First-principles data

crystal & symmetry & case & functional & remark & result & observed \\
\hline
CaSnB2O6 & R-3, no. 148 & temperature: 300 & Boltzmann equation in PET-MAD, on a structure that the potential relaxed and DFT didn't & - & directionally averaged lattice contribution to the thermal conductivity at 300 K (MLFF + BTE) 10.72 W/mK; phonon thermal conductivity in the direction of highest conductivity at 300 K from Boltzmann transport calculations with an ML potential 12.21 W/mK; smallest eigenvalue of κ_lat (ML potential, phonon BTE, T = 300 K) 7.74 W/mK; ratio of maximum to minimum directional lattice thermal conductivity at 300 K from the Boltzmann transport equation with a machine learning interatomic potential 1.58; mean phonon thermal conductivity κ_ph at 300 K for isotopically pure material (Boltzmann transport, machine-learned force field) 11.01 W/mK; phonon ⟨Γ/ω⟩ at 300 K (MLIP, BTE) 1.3 % & - \\
Cu4BaAs2 & R-3m, no. 166 & - & r²SCAN+rVV10 & - & net spin moment 0.0 μB per atom & - \\
SrMgAsH & P3m1 & - & r2SCAN & - & volume per atom 20 Å^3/atom & - \\
Cr2Se3 & P6_3/mcm, no. 193 & - & r²SCAN+rVV10 & - & net spin moment 0.0 μB per atom & - \\
RbAuBr3 & C2/m & - & r²SCAN+rVV10, averaged at 300 K & - & avg. m_h* 0.36 m0 & - \\
Zr2Sn & P4/nmm & - & isotropic Eliashberg theory in PBEsol & - & T_c (isotropic Migdal–Eliashberg) 0.6 K & - \\
InNbRh2 & Fm-3m, no. 225 & - & a learned potential, harmonic, on a structure that the potential relaxed and DFT didn't & - & wavenumber of the lowest-lying q = 0 optical phonon computed with an ML potential (negative for an unstable mode) 78 cm^-1; ML-potential frequency of the top Gamma-point phonon excluding the LO shift 188 cm^-1; lowest cell-doubling zone-boundary phonon frequency (MLIP, imaginary modes shown as negative) 29 cm^-1; wavenumber of the largest imaginary mode from a machine-learned force field (written as negative, 0 if absent) -60 cm^-1; maximum phonon frequency (machine-learning potential) 207 cm^-1 & - \\
Li3B7O12 & P-1, no. 2 & - & HSE06 & - & calculated energy band gap 7.5 eV & - \\
SnFe3 & Pm-3m, no. 221 & - & r2SCAN & - & volume per atom 14 Å^3/atom & SnFe3 (P63/mmc): volume 13.98 Å³/atom (diffraction) \\
Na2GeTeO6 & P-31c, no. 163 & - & r2SCAN & - & theoretical density 4.75 g/cm^3; energy relative to the most stable decomposition products -47 meV/atom; atomization energy per atom 4.22 eV per atom & - \\
Bi2ZnO3Cl2 & Pnma & - & r²SCAN+D4 & without LO-TO splitting & highest phonon wavenumber at q = 0 (without LO–TO splitting) 735 cm^-1 & - \\
ThNa2Sb2 & P-3m1, no. 164 & start: r²SCAN & GW (G₀W₀@r²SCAN) & - & calculated energy band gap 1.2 eV & - \\